Compound, Space group, Case, measured, Theory, Remark, Result
cubic LaAlO3, "Pm-3m, #221", -, volume = 11.11 Å³/atom (diffraction), DFT (LDA), -, volume 10.5 A^3/atom
SrMgO4, C2, -, -, WC, doubtful: it includes the strain energy of another functional's geometry, E_form -1.73 eV/atom
HfTiPd2Ni2Al2, "P-4m2, #115", 1 + 1 superlattice, -, r²SCAN+rVV10, doubtful: it includes the strain energy of another functional's geometry, E_form -0.69 eV/atom
Cs3RbK2BiAs, "P3m1, #156", 2 + 2 superlattice, -, DFT-PBEsol, -, E_form -0.34 eV/atom
Mo, P6/mmm, -, Mo (Im-3m): volume = 15.57 Å³/atom (diffraction), DFT-r2SCAN, -, volume 16.0 A^3/atom
CrRu2Ga2, "I4/mmm, #139", -, -, DFT-r2SCAN, -, volume 13.7 A^3/atom
BaAgSb, "P63/mmc, #194", -, -, PET-OMat-S (machine-learned potential), -, elastic stiffness constant C44 21.20 GPa; Hill-averaged Poisson ratio 0.238; aggregate compressional wave velocity VP 3.308 km/s; polycrystalline shear wave velocity 1.940 km/s; θD from the mean sound velocity 200.7 K
SmBiO2Br2, P4mm, 1 + 1 superlattice, -, rev-vdW-DF2+SOC, -, magnetic moment 0.83 μB/atom
Pu2Ir3Rh3B4, "P6/mmm, #191", 2 + 2 superlattice, -, PET-OMat-S (machine-learned potential), -, E_form -0.57 eV/atom
Rh6FeIr, "P-6m2, #187", 1 + 1 superlattice, -, TM, -, magnetic moment 0.55 μB/atom
D022 NbAl3, "I4/mmm, #139", -, -, RPA@r²SCAN, -, E_form -0.46 eV/atom
MnCo2Ga4, "P4/mmm, #123", -, -, PET-OMat-S (machine-learned potential), -, elastic stiffness constant C44 81.08 GPa; Hill-averaged Poisson ratio 0.292; aggregate compressional wave velocity VP 4.743 km/s; polycrystalline shear wave velocity 2.570 km/s; θD from the mean sound velocity 357.4 K
TaNb2Si2, P4/mbm, -, -, DFT-PBEsol, -, E_form -0.70 eV/atom
LaMn2, "Fd-3m, #227", -, -, SOGGA, not the ground state, calculated Eg 0.00 eV
Ga2AlInPAs3, Pm, 1 + 1 superlattice, -, DFT-r2SCAN, -, effective mass of electrons 0.08 m0
ReAlSi, P4/nmm, -, -, RPA@r²SCAN, -, E_form -0.49 eV/atom